DFT-r2SCAN run on B2 RuSc finished: polycrystalline Poisson's ratio ν (Hill average) = 0.333, longitudinal wave speed cL in a polycrystal = 5.521 km s⁻¹, polycrystalline transverse sound velocity = 2.761 km s⁻¹, θD from the mean sound velocity = 363.8 K
DFT-r2SCAN run on cubic Ta (tantalum metal) (space group Im-3m) finished: polycrystalline Poisson's ratio ν (Hill average) = 0.352, longitudinal wave speed cL in a polycrystal = 4.194 km s⁻¹, polycrystalline transverse sound velocity = 2.005 km s⁻¹, θD from the mean sound velocity = 255.4 K [experimental value: Poisson's ratio 0.35 (annealed), longitudinal speed of sound 4.1 km/s (polycrystal, 293 K), transverse speed of sound 2.09 km/s (polycrystal), Debye temperature 245 K (bcc, 298 K)]